First-principles data

1. Ag1 Br1 Cl1 In1 (space group Amm2): rev-vdW-DF2 mean atomic volume 28.1 Å³/atom
2. MoIrSiGe (space group Pmm2), at 9 GPa: r2SCAN mean atomic volume 13.5 Å³/atom
3. Ge2 Ir1 Ni3 Si2 (space group Pm), +3% biaxial strain in the (100) plane: PBE mean atomic volume 14.2 Å³/atom
4. C2 Ta1 Zr1 (space group R-3m): PBEsol mean atomic volume 11.7 Å³/atom
5. B2AsN (space group P-4m2): PET-OMAD-S (machine-learned potential) mean atomic volume 9.5 Å³/atom
6. Ca1 Mn1 Si1 (space group P4/nmm), -0.75% uniaxial strain along [001]: PBE mean atomic volume 19.9 Å³/atom; vs expt.: unstrained Ca1 Mn1 Si1 (P4/nmm): volume = 20.82 Å³/atom (diffraction)
7. HgBe3S2Se2 (space group P3m1): PBEsol mean atomic volume 18.0 Å³/atom
8. La2 Mg1 O6 Ti1 (space group R-3): PBE mean atomic volume 12.4 Å³/atom; vs expt.: La2 Mg1 O6 Ti1 (P21/c): volume = 12.10 Å³/atom (diffraction)
9. Mo2 S8 V1 W1 (space group Imm2), -1.2% biaxial strain in the (010) plane: LDA mean atomic volume 16.3 Å³/atom
10. Hf1 Mg1 O6 Sr1 Ti1 (space group F-43m), at 8 GPa: PBEsol mean atomic volume 11.9 Å³/atom
11. LiF (lithium fluoride): PBE mean atomic volume 8.5 Å³/atom; vs expt.: volume = 8.17 Å³/atom (diffraction)
12. Li2 Se2 V1 (space group P-4m2): PBEsol mean atomic volume 20.5 Å³/atom